DFT results

[HSE06@PBE] NaZnF3 [Pnma], -1.5% biaxial strain in the (001) plane: calculated energy band gap = 6.42 eV
[LDA] intermetallic NbAg₃ [Pm-3m, No. 221]: DOS near E_F (about ±0.2 eV) = 2.124 states/eV per atom, average electron speed at the Fermi level = 1.805 10⁵ m/s
[PBEsol] ordered Zr₀.₅Ti₀.₅N [P4/mmm, No. 123], biaxially strained by -0.8% in the (001) plane: a-axis lattice constant = 3.095 Å, unit-cell edge length c = 4.413 Å, ρ = 6.565 g/cm3, mean distance to the closest neighbouring atom = 2.188 Å, minimum first-shell coordination distance d_min of Zr = 2.188 Å, largest Zr–ligand distance in the first coordination shell = 2.206 Å
[PBE] Al₅N₂PAs₂ [R3m, No. 160], uniaxial [0001] strain of -0.8%: a-axis lattice constant = 3.648 Å, unit-cell edge length c = 45.08 Å, ρ = 3.296 g/cm3, mean distance to the closest neighbouring atom = 2.137 Å, minimum first-shell coordination distance d_min of As = 2.351 Å, largest As–ligand distance in the first coordination shell = 2.436 Å
[CHGNet 0.3.0 (machine-learned potential)] InGa3O6 [Cm]: mean atomic volume = 12.3 Å^3/atom
[PBEsol] MnZnO2 [P3m1], +3% biaxial strain in the (0001) plane, other dimensions held: mean distance to the closest neighbouring atom = 2.034 Å, minimum first-shell coordination distance d_min of Mn = 2.063 Å, largest Mn–ligand distance in the first coordination shell = 2.066 Å
[LDA] Sn₄C₃Ge [P3m1, No. 156], biaxially strained by +1.5% in the (11-20) plane: mean atomic volume = 18.1 Å^3/atom
[GLLB-SC] Ca₃NP [Pm-3m, No. 221]: electron effective mass = 0.36 m₀
[PBE] intermetallic W₃Al [Immm, No. 71], uniaxial [001] strain of +2.4%: largest Al–ligand distance in the first coordination shell = 3.166 Å, mean lateral strain ε_lat = -0.726 %
[PET-OMAD-S (machine-learned potential)] NaBaTiBiO₆ [F-43m, No. 216], uniaxial [001] strain of -1%: mean atomic volume = 13.2 Å^3/atom
[SevenNet-l3i5 (machine-learned potential)] Sn₂TaGeO₈ [Pmm2, No. 25]: formation energy from the elements = -1.74 eV atom⁻¹
[HSE06@PBE] ordered Ga₀.₇₅Al₀.₂₅N [Cm, No. 8]: calculated energy band gap = 3.73 eV [experimental value: Ga0.75Al0.25N (alloy, P63mc): band gap 3.95 eV (film, 106 nm, 300 K, spectroscopic ellipsometry)]
[PBE] TiVO₄ (titanium vanadium oxide) [Pnc2, No. 30], biaxially strained by -2.4% in the (100) plane: DOS near E_F (about ±0.4 eV) = 0.408 states/eV per atom, spin polarisation of the electronic states near the Fermi level = 97.38 %, highest spin moment of any atom = 1.080 μ_B
[PBEsol] Fe₃O₄ (iron oxide) [F-43m, No. 216]: Debye temperature derived from elastic moduli = 475.3 K [experimental value: Fe3O4 (magnetite, Fd-3m): Debye temperature 633 K (from elastic constants)]
[PBEsol] TiYAl₂O₆ (titanium yttrium aluminum oxide) [I-42m, No. 121]: mean atomic volume = 9.5 Å^3/atom
[PBEsol] PtNi₃Si₄ (platinum nickel silicide) [R3, No. 146], biaxially strained by -1.5% in the (0001) plane: a-axis lattice constant = 6.404 Å, unit-cell edge length c = 8.080 Å, ρ = 8.392 g/cm3, mean distance to the closest neighbouring atom = 2.365 Å, minimum first-shell coordination distance d_min of Pt = 2.456 Å, largest Pt–ligand distance in the first coordination shell = 2.822 Å
[HSE03] BN [P6₃/mmc, No. 194]: calculated lowest direct band-gap energy E_dir = 4.690 eV [experimental value: BN (hexagonal (layered), P63/mmc): smallest direct gap 6.42 eV (film, 300 K, photocurrent excitation spectroscopy)]
[LAK] ordered Ba₀.₅Sr₀.₅HfO₃ [Fm-3m, No. 225]: electron effective mass = 0.49 m₀
[GW (G0W0 from PBE)] ScNbN₂O [Cmmm, No. 65], uniaxial [010] strain of +2%: calculated lowest direct band-gap energy E_dir = 2.676 eV
[PBE+D3(BJ)] LaAgSeTe [R3m] (remark: doubtful: the cell's symmetry or starting geometry may have kept it from a lower structure; without LO-TO splitting): highest Γ-point phonon frequency = 146 cm^-1
[HSE06] YFeO₃ (yttrium iron oxide) [Pm-3m, No. 221]: magnetization M = 1.00 μB/atom
[PBEsol] intermetallic NbCoAl [Amm2, No. 38]: a-axis lattice constant = 7.871 Å, unit-cell edge length b = 4.977 Å, unit-cell edge length c = 8.375 Å, ρ = 7.240 g/cm3, mean distance to the closest neighbouring atom = 2.482 Å, minimum first-shell coordination distance d_min of Nb = 2.676 Å
[PBE] intermetallic HfFeAl [Amm2, No. 38]: magnetization M = 0.41 μB/atom
[PBEsol] ordered Sc₀.₆Ga₀.₄N [C2/m, No. 12], -2.25% biaxial strain parallel to (100), zero out-of-plane strain: mean distance to the closest neighbouring atom = 2.125 Å, minimum first-shell coordination distance d_min of Sc = 2.141 Å, largest Sc–ligand distance in the first coordination shell = 2.226 Å